## solid Al2(OtBu)2(Me)2Cl2, molecular crystal, sp. gr. P21/c, Z(primitive) = 2, assumed isotypic with the Ga analogue
rev-vdW-DF2 results
d_avg(Al–Cl): 2.163 Å
d_avg(Al–O): 1.841 Å
d_avg(Al–C): 1.945 Å
closest intermolecular Cl···H contact: 2.74 Å
smallest intermolecular H–H separation: 2.38 Å
closest intermolecular C···H contact: 3.03 Å

## a-Si3N4 with 4.3 NH2/nm² and 4.3 NH/nm², reaction Mo(MeCp)(CO)2(NO) → Mo(MeCp)(CO)(NO)* + CO (Mo(MeCp)(CO)2(NO) = dicarbonyl(methylcyclopentadienyl)(nitrosyl)molybdenum) at a full inhibitor layer of acetic acid (bound by AcOH + NH2* → C2H3O2* + NH3; 4.3 per nm²), supercell area of 1.16 nm²
ωB97M-V//r²SCAN+rVV10 results
remark: not checked against measurements; an unconfirmed saddle; its edge-sharing tetrahedra may be unusually reactive; one patch of a glass that a learned potential made; the slab has a lower form
apparent activation energy relative to the separated reactants: 1.47 eV
surface reaction barrier starting from the adsorbed state: 2.49 eV
ΔETS = ETS(with inhibitor) − ETS(without inhibitor), best site on each surface: 1.28 eV

## Li2RhGa (F-43m, cubic)
r²SCAN results
cell parameter a: 5.943 Å
experimental value: a = 6.032 Å

## Si(100)(2×1) with 0.5 ML OH and 0.5 ML H paired on each dimer, with OH confined to one side of the row, N atom (in C8H25N4Zr; bonded to H, 2 C and Zr; donating an H bond to O) of reacted Zr(NMe2)4 (turned into C8H25N4Zr (with H from the slab, on O)), coverage = 0.85/nm2
PBEsol ΔSCF on r²SCAN+rVV10 geometries results
remark: not checked against measurements; other products may be lower
N 1s XPS chemical shift referenced to nitrogen bonded to 2 C and Zr in gaseous tetrakis(dimethylamido)zirconium(IV): 1.30 eV